Calculated properties

formula & space group & system & functional & result & experimental value \\
\hline
chalcostibite copper antimony disulfide & - & +3% [100] uniaxial strain & DFT (PBEsol) & volume 20.3 Å³ per atom & unstrained CuSbS2 (Pnma): volume = 20.70 Å³/atom (diffraction) \\
C2N2TaZr3 & R-3m, #166 & -3% biaxial strain parallel to (0001) & r2SCAN+D3(BJ)-ATM & density of states within about 0.2 eV of the Fermi level 0.284 states/eV per atom; energy relative to the unstrained cell 38.11 meV/atom; mean in-plane stress, positive in tension -17.61 GPa & - \\